With DFT (PBEsol), we obtain for Ni3Al (Cmmm) a volume of 11.0 Å³ per atom.
With DFT (r2SCAN), we obtain for Hf3V2O10 (R-3m) a volume of 9.9 Å³ per atom.
With SevenNet-0 (machine-learned potential), we obtain for Li4Si2S5O (Cm) a volume of 18.2 Å³ per atom.
Experiment gives ICl3 (P-1) a volume of 30.47 Å³/atom (diffraction). With HSE06+D3, we obtain for ICl3 (P-1) a volume of 33.5 Å³ per atom.
With DFT (PBEsol), we obtain for YPdGa (P-62m) a volume of 19.0 Å³ per atom.
Calculations on Pb2TiSnO6 (P4/mmm) with MACE-MPA-0 (machine-learned potential) yield a volume of 13.2 Å³ per atom.
Calculations on SrCaSn4 (P2/m) with DFT (r2SCAN) yield a volume of 31.8 Å³ per atom.
Calculations on RhCo7 (Fm-3m) (+4.5% biaxial strain in the (001) plane) with WC yield a volume of 11.4 Å³ per atom.
Calculations on Mg4PtPdGe2 (P-6m2) with DFT (r2SCAN) yield a volume of 17.6 Å³ per atom.
With DFT (PBEsol), we obtain for MoCu2Al (P4/mmm) a volume of 12.9 Å³ per atom.
Calculations on Ag6SeO6 (R-3) (-1% biaxial strain in the (11-20) plane) with DFT (PBEsol) yield a volume of 13.3 Å³ per atom.
With DFT (r2SCAN), we obtain for Ru6Al5Pb (Cmmm) a volume of 14.1 Å³ per atom.
Calculations on MgCoNi3O8 (R-3m) with CHGNet 0.3.0 (machine-learned potential) yield a volume of 10.7 Å³ per atom.
With PET-OMAD-S (machine-learned potential), we obtain for ScAsTe (P4/nmm) a volume of 21.3 Å³ per atom.
With hybrid DFT (HSE06), we obtain for CuGaSi2O6 (R3) (at 20 GPa) a volume of 8.2 Å³ per atom.
When unstrained AgGaTe2 (I-42d) is measured, the volume is 29.51 Å³/atom (diffraction). With DFT (PBEsol), we obtain for chalcopyrite AgGaTe2 (+1.5% biaxial strain in the (001) plane) a volume of 30.0 Å³ per atom.
When CO2 (Pa-3) is measured, the volume is 14.82 Å³/atom (150 K, diffraction). Calculations on CO2 (Pbcn) with HSE06+D3 (remark: doubtful: two programs disagree under rVV10) yield a volume of 15.6 Å³ per atom.
Calculations on CdHg3ZnTe5 (R3m) with MACE-MPA-0+D3(BJ) (machine-learned potential) yield a volume of 33.9 Å³ per atom.
Calculations on Mn2Ga3 (P-3m1) (spins ferromagnetic) with DFT (PBEsol) yield a volume of 14.4 Å³ per atom.
With hybrid DFT (HSE06), we obtain for K2SnF6 (P-31m) a volume of 18.2 Å³ per atom.
When unstrained CsBi4Te6 (C2/m) is measured, the volume is 36.49 Å³/atom (293 K, diffraction). Calculations on CsBi4Te6 (C2/m) (-1% biaxial strain in the (100) plane) with PET-OMAD-S (machine-learned potential) yield a volume of 35.5 Å³ per atom.
Calculations on CoNiPt2 (Pmmm) (Pmmm order with 50% unlike pairs) with PET-OMat-S (machine-learned potential) yield a volume of 13.4 Å³ per atom.
With r2SCAN-L, we obtain for HfCrPt6 (P4/mmm) a volume of 15.8 Å³ per atom.
With DFT (r2SCAN), we obtain for NbTi2SiC4 (P3m1) a volume of 12.7 Å³ per atom.